Compound	Symmetry	System	Method	Remark	Result	measured
Ba1 In2 P2	R-3m	-	PET-OMat-S (machine-learned potential)	without LO-TO splitting	ω$_{max}$(Γ) 256 cm^-1	-
Cu2 Ge1 O4	Fddd	+2% biaxial strain parallel to (110), zero out-of-plane strain	CHGNet 0.3.0 (machine-learned potential)	-	lowest ω$_{opt}$(Γ) (< 0 if imaginary) 84.49 cm^-1	-
Y1 Zn5	P6/mmm	-	vdW-DF-cx	-	electronic DOS in a window of about ±0.2 eV centered on the Fermi energy 0.325 states/eV per atom	-
K5CuSbAs	R3m	-	r²SCAN	doubtful	harmonic mean of the directional hole effective masses 1.253 m_0	-
MnP-type nickel monosilicide	Pnma	-1% equibiaxial strain in (100)	r²SCAN	without LO-TO splitting	ω$_{max}$(Γ) 422 cm^-1	NiSi (Pnma): highest zone-centre phonon 398 cm⁻¹ (film, Raman scattering at room temperature)
Be1 Te3 Zn2	Cmc2$_{1}$	-	r²SCAN	-	volume per atom 26 Å³/atom	-
O2 Pb1 V1	R-3m	uniaxially strained by +2% along [1-100]	LDA	-	net spin moment 0.4 μB per atom	-
AsNO	Cc	on the lattice of PNO	DSH	-	calculated lowest direct band-gap energy E$_{dir}$ 6.615 eV	-
ordered Sc$_{0.5}$Al$_{0.5}$N	Pmc2$_{1}$	-	GGA-PBEsol	-	volume per atom 12 Å³/atom	-
Al4BAs5	R3m	-	PET-MAD-S 1.6 (machine-learned potential)	-	lowest ω$_{opt}$(Γ) (< 0 if imaginary) 55.41 cm^-1	-
B3 beryllium monosulfide	-	+3% equibiaxial strain in (001)	r²SCAN	without LO-TO splitting	ω$_{max}$(Γ) 532 cm^-1	-
Ir3 Rh1	P4/mmm	-	SevenNet-0 (machine-learned potential)	-	volume per atom 14 Å³/atom	-
Zr2In	P63/mmc	-	GGA-PBEsol	-	bulk modulus 108 GPa	-
PtCoO$_{2}$ delafossite	-	+3% biaxial strain parallel to (10-10), zero out-of-plane strain	r2SCAN+SOC	doubtful: the average over energy may be far from the value at the Fermi level itself, and can even change the other way	electronic DOS in a window of about ±0.2 eV centered on the Fermi energy 0.161 states/eV per atom	-
Al1 In1 Se2 Te1	Cm	-	r2SCAN+D3(BJ)	-	lattice parameter a 6.920 Å; cell length b 3.859 Å; lattice constant c 9.743 Å; calculated density 5.455 g/cc; mean nearest-neighbor separation 2.603 Å; lattice angle β of the conventional cell 90.19 deg	-
La2 Sn1 Te1	R-3m	-	PBEsol+SOC	-	calculated band gap 0.0 eV	-
Nb5 S6 Ta1	P-31m	-	HISS	-	lowest ω$_{opt}$(Γ) (< 0 if imaginary) 77.31 cm^-1	-
Cd1 N6	C2	at p = 15 GPa	rVV10	-	calculated band gap 1.5 eV	-
V2 W3	R-3m	-	MACE-MPA-0 (machine-learned potential)	-	Voigt–Reuss–Hill shear modulus 98.22 GPa; Young's modulus E in the Hill approximation 266.0 GPa; second-order elastic constant C$_{11}$ 423.3 GPa; second-order elastic constant C$_{12}$ 233.7 GPa; second-order elastic constant C$_{13}$ 248.8 GPa; second-order elastic constant C$_{33}$ 424.4 GPa	-
Al2 Co3 W1	P4/mmm	-0.75% equibiaxial strain in (001)	r²SCAN	-	volume per atom 12 Å³/atom	-
Ge2 Sb2 Sn1 Te6	R3m	at p = 2 GPa	MS-PBEl	-	electronic DOS in a window of about ±0.4 eV centered on the Fermi energy 0.263 states/eV per atom	-
Al1 O6 Ru1 Sr2	Fm-3m	+0.5% equibiaxial strain in (001)	HSE12s	not the ground state	net spin moment 0.3 μB per atom	-
C1 Sb1 Zr2	P6$_{3}$/mmc	-	WC	doubtful: it includes the strain energy of another functional's geometry	heat of formation -0.9 eV atom⁻¹	-
Ba2 Br1 Ga1 O3	P4/nmm	using the Ba$_{2}$InO$_{3}$Br cell parameters	r2SCAN+D3(BJ)	-	lowest ω$_{opt}$(Γ) (< 0 if imaginary) -174.4 cm^-1; one-third of the trace of the high-frequency dielectric tensor 4.149; long-wavelength index of refraction (isotropic average) 2.037; optical birefringence (extraordinary minus ordinary) -0.092	-